Crystal, Space group, Case, experimental value, Method, Remark, Result
ordered TiPtGe0.5Si0.5, R3m, -, -, WC, -, hole effective mass (harmonic mean over directions) 0.700 m_0
LaMnNbO6, P312, -, -, DFT-HSE06, -, atomic volume 13.0 Å3/atom
CaMg2Se3, Immm, -, -, MS-B86bl, -, hole effective mass (harmonic mean over directions) 0.447 m_0
ZrSnPt3Se10, P3m1, -, -, HSE06+D3(BJ), -, K0 59 GPa
AlB2-type zirconium boride, -, -1.6% strain applied along the [1-100] axis, -, DFT-r2SCAN, -, "near-Fermi-level density of states (DOS, window half-width ≈ 0.2 eV) 0.093 states/eV per atom; ΔE vs. the undeformed cell 4.613 meV per atom; uniaxial stress (tension positive) -9.146 GPa"
AuAg2Zn, I-4m2, -, -, DFT-PBEsol, -, "near-Fermi-level density of states (DOS, window half-width ≈ 0.2 eV) 0.277 states/eV per atom; mean Fermi speed 12.75 10⁵ m/s; Voigt–Reuss–Hill shear modulus 22.89 GPa; VRH-averaged elastic modulus E 64.89 GPa; C11 140.3 GPa; C12 130.8 GPa"
Mg2La3In, Cmmm, -, -, HISS, -, "near-Fermi-level density of states (DOS, window half-width ≈ 0.2 eV) 0.818 states/eV per atom"
Sr2AuN, R-3m, -, -, DFT-PBEsol, -, "theoretical direct gap Eg,dir 0.520 eV"
Nb5Ti, C2/m, -, -, DFT-HSE06, -, ΔHf 0.04 eV atom⁻¹
L12 Pt3Ni, Pm-3m, "[110], [001] shear strain component = +6.75%", -, DFT-HSE06, "doubtful: the cells may be in different spin or electronic states, so their differences needn't come from the stated change", ΔE vs. the undeformed cell -103.9 meV per atom
ordered Mg0.2Cd0.4Hg0.4Se, Imm2, -, -, DFT (LDA), -, atomic volume 27.5 Å3/atom
LiTi2Ir3, P4/mmm, -, -, vdW-DF3-opt2, -, "near-Fermi-level density of states (DOS, window half-width ≈ 0.2 eV) 0.385 states/eV per atom"
NiAu4Li, P4/mmm, -, -, SevenNet-l3i5 (machine-learned potential), -, C44 18.60 GPa; ν_VRH 0.427; vL (polycrystal) 2.951 km/s; polycrystalline shear wave velocity 1.053 km/s; Debye temperature from elastic wave velocities 140.6 K
Zr3SnH, Pm-3m, -, -, DFT-PBEsol, doubtful: the cell is unstable against strain in DFT, C11 107.3 GPa; C12 124.5 GPa; C44 74.01 GPa
Ti4GaGe, P4/mmm, -, -, DFT (LDA), doubtful: it includes the strain energy of another functional's geometry, ΔHf -0.46 eV atom⁻¹
ordered Mg0.5Hg0.25Zn0.25Se, P3m1, -, -, DFT-PBEsol, without LO-TO splitting, maximum zone-center phonon frequency (no LO-TO splitting) 310 1/cm
AlN, Fm-3m, -, "bulk modulus 295 GPa (powder, diamond anvil cell equation of state)", AFQMC, -, K0 276 GPa
MnMoN2, P6_3/mmc, -, -, DFT-HSE06, not the ground state, total magnetic moment per atom 1.25 Bohr magnetons per atom
La2Zn2Sn, Immm, -, -, DFT-HSE06, -, ΔHf -0.53 eV atom⁻¹
BaAgP, P6_3/mmc, -, volume 25.76 Å³/atom (diffraction), PBEsol+D3(BJ), -, atomic volume 24.0 Å3/atom
Sc2HfCdC, P4/mmm, same cell size and shape as Sc2HfInC, -, DFT-PBEsol, -, mean nearest-neighbour (NN) spacing 2.426 Å; Cd-site bond length averaged over the 12 nearest neighbours 3.169 Å
LiHfPtAl, F-43m, -, -, PET-OMAD-S (machine-learned potential), -, ΔHf -0.85 eV atom⁻¹
InBN2, P-4m2, -, -, PET-MAD-S 1.6 (machine-learned potential), -, ΔHf -0.09 eV atom⁻¹
zinc-blende beryllium selenide, -, -1.2% equibiaxial strain in (111), -, AM05, -, atomic volume 16.6 Å3/atom
MgPb2SnTeS3, Pm, -, -, PET-OMat-S (machine-learned potential), -, K0 36 GPa
YSc3Ag4, Im-3m, -, -, DFT-PBEsol, -, theoretical electronic band gap 0.00 eV
ZrAgAl, P-6m2, -0.75% strain applied along the [0001] axis, -, MACE-MPA-0 (machine-learned potential), -, ΔE vs. the undeformed cell 0.310 meV per atom; uniaxial stress (tension positive) -0.699 GPa
cubic boron monoarsenide, -, -, "Poisson's ratio 0.22 (cubic), Debye temperature 668 K (single crystal, calorimetric, low-temperature heat capacity)", PET-OMAD-S (machine-learned potential), -, ν_VRH 0.183; vL (polycrystal) 7.289 km/s; polycrystalline shear wave velocity 4.542 km/s; Debye temperature from elastic wave velocities 623.8 K
Sc2HfN, Immm, +2.4% biaxial strain in the (001) plane, -, PET-OMat-S (machine-learned potential), -, ΔE vs. the undeformed cell 16.36 meV per atom; mean in-plane normal stress in the tension-positive convention 5.838 GPa
RbSbO2, C2/c, -, -, DFT-r2SCAN, -, average high-frequency dielectric constant 3.390; orientationally averaged refractive index in the long-wavelength limit 1.841
MgV2S5O, Cm, -, -, DFT-PBEsol, -, average electron effective mass 2.03 m_0
ordered Al0.5In0.5N, P-4m2, -, -, vdW-DF-cx, -, atomic volume 13.0 Å3/atom